First-principles data

compound & symmetry & case & functional & remark & result & experiment \\
\hline
GaAl5PAs5 & Pmm2, orthorhombic & neutral As vacancy (site 3 of 5), 24-atom supercell, elemental reference states & TPSS & doubtful: it includes the strain energy of another functional's geometry & energy of formation 3.73 eV & - \\
Ta2NbSe12I & P-421c & - & PBEsol & - & formation energy from the elements -0.57 eV/atom & - \\
Fr2MgS2 & Ibam, orthorhombic & - & HSE06 & - & volume 35.3 Å³ per atom & - \\
Au4Ag3CdIn & Cm, monoclinic & - & r2SCAN & doubtful: two programs disagree under PBEsol & avg. NN distance rNN 2.899 Å; a-axis length 9.114 Å; conventional unit cell angle β 105.4 deg & - \\
Ta4InSe4S4 & F-43m, cubic & (001)-oriented surface, 15.6 Å slab & r2SCAN & - & avg. NN distance rNN 2.459 Å; slab thickness d between the centres of the outermost atoms 13.67 Å; min. internuclear distance 2.330 Å & - \\
monoclinic Pt3Si & - & Bi replacing Si, sublattice concentration 1/8 & SCAN+rVV10 & doubtful: it includes the strain energy of another functional's geometry & energy of substitution 3.80 eV & - \\
strontium metasilicate (SrSiO3) & Pm-3m, cubic & Sn replacing Si, sublattice concentration 1/8 & r²SCAN+D3(BJ)-ATM & - & energy of substitution 3.09 eV & - \\
TlBr2I & C2/m, monoclinic & - & LDA & - & calculated maximum gap around the Fermi energy 1.259 eV; calculated ε(lowest unoccupied) − ε(highest occupied) 1.259 eV & - \\
BaAgAsTe3 & P21/m, monoclinic & (110)-oriented surface, 11.6 Å slab & rev-vdW-DF2 & doubtful: it includes the strain energy of another functional's geometry & surface energy γ 0.45 J/m2 & - \\
Ag2CdSiSe4 & I-42m, tetragonal & Pt replacing Ag, sublattice concentration 1/8 & r²SCANh & - & calculated ε(lowest unoccupied) − ε(highest occupied) 0.000 eV & - \\
Sc3HfCu2 & P4/mmm, tetragonal & (110)-oriented surface, 9.0 Å slab & r²SCAN+SOC & doubtful: it includes the strain energy of another functional's geometry & surface energy γ 1.40 J/m2 & - \\
Cs3RbK2Bi2 & P3m1, trigonal & Na replacing Rb, sublattice concentration 1/4 & PBEsol & - & energy of substitution 0.29 eV & - \\
tellurium(IV) oxide (TeO2) & Fdd2, orthorhombic & (010)-oriented surface, 10.6 Å slab & TM & doubtful: the result may have an error that comes from the set-up or the analysis & calculated minimum direct band gap 3.164 eV & bulk TeO2 (alpha-TeO2 (paratellurite), P41212): smallest direct gap = 3.79 eV (powder, diffuse reflectance spectroscopy) \\
NbW & - & (111) surface slab, ~7 Å thick, outermost Nb replaced by V & r²SCAN+SOC & - & average DOS within approximately ±0.2 eV of the Fermi level 0.789 states/eV per atom; highest spin moment of any atom 1.944 μ_B; maximum on-site orbital magnetic moment (absolute value) 0.146 μ_B & - \\
VCuAl & P4/nmm, tetragonal & Zr replacing vanadium, sublattice concentration 1/8 & PBEsol & - & average DOS within approximately ±0.4 eV of the Fermi level 0.603 states/eV per atom & - \\
Sc2Zn & Pnma, orthorhombic & - & PBEsol & - & formation energy from the elements -0.28 eV/atom & - \\
CaAuInGa & C2/m, monoclinic & - & LDA & doubtful: it includes the strain energy of another functional's geometry & formation energy from the elements -0.63 eV/atom & - \\
Zr5Ag & P4/mmm, tetragonal & neutral Zr vacancy (site 1 of 3), 24-atom host supercell & r2SCAN & - & average DOS within approximately ±0.4 eV of the Fermi level 1.043 states/eV per atom & - \\
zinc diarsenide (ZnAs2) & I4122, tetragonal & neutral Zn-on-As antisite, 24-atom host supercell & r2SCAN & - & average outward displacement of the defect's nearest neighbors 0.182 Å; maximum change in position of a host atom 0.326 Å & - \\
BaPbAlBiO6 & F-43m & - & M06-SX & doubtful: it includes the strain energy of another functional's geometry & excess enthalpy over a mechanical mixture of Fm-3m Ba2AlBiO6 and Fm-3m Pb2AlBiO6 0.472 meV per atom & - \\
ZrTiTeSe2S & P2/m & - & MACE-MPA-0 (machine-learned potential) & doubtful: it includes the strain energy of another functional's geometry & excess enthalpy over a mechanical mixture of P2/m ZrTiSe2S2 and P2/m ZrTiTe2Se2 15.19 meV per atom & - \\
Ni2AuIn2 & P4/mbm, tetragonal & (100)-oriented surface, 3.4 Å slab & r2SCAN & - & avg. NN distance rNN 2.535 Å; slab thickness d between the centres of the outermost atoms 1.952 Å; min. internuclear distance 2.325 Å & - \\
Mg2NiGa3 & Cmcm, orthorhombic & (010)-oriented surface, 8.5 Å slab & LDA & - & electron work function 3.97 eV & - \\
dimagnesium silicide (Mg2Si) & P4/nmm, tetragonal & (100)-oriented surface, 6.2 Å slab & sX-LDA & - & calculated energy gap 0.00 eV & bulk Mg2Si (cubic, Fm-3m): band gap = 0.77 eV \\
MgCdS2 & R3m, rhombohedral & neutral S vacancy (next to 4 Mg), 32-atom supercell, elemental reference states & HSE06 & doubtful: it includes the strain energy of another functional's geometry & energy of formation 4.63 eV & - \\
CrB-type nickel monoboride & - & (001)-oriented surface, 7.4 Å slab & r2SCAN & - & avg. NN distance rNN 1.924 Å; slab thickness d between the centres of the outermost atoms 5.817 Å; min. internuclear distance 1.779 Å & - \\
Ba2CaAu & R3m, rhombohedral & Rb replacing Ba (12-fold site), 7.14% Rb substitution & HISS & - & average DOS within approximately ±0.4 eV of the Fermi level 0.927 states/eV per atom & - \\
ZrTi3Pt4Si4 & Pm, monoclinic & neutral Ti vacancy (site 2 of 3), 24-atom supercell, elemental reference states & PBEsol & - & energy of formation 3.27 eV & - \\
Fe2Co2Ni & I4mm, tetragonal & (100)-oriented surface, 7.4 Å slab & HSEsol & - & calculated energy gap 0.00 eV & - \\
CaTiN2 & Pmmn, orthorhombic & Si replacing N (6-fold site), sublattice concentration 1/16 & PBEsol & doubtful & energy of substitution 4.54 eV & - \\
Hf2Mo2C3 & P-1, triclinic & neutral C vacancy (next to 3 Hf and 3 Mo), 35-atom supercell, elemental reference states & PBEsol & - & energy of formation 1.84 eV & - \\
Rb2TeCl2Br4 & I4/m & (101) surface, 12.2 Å film & r2SCAN & - & conduction band minimum below the vacuum level 3.78 eV & - \\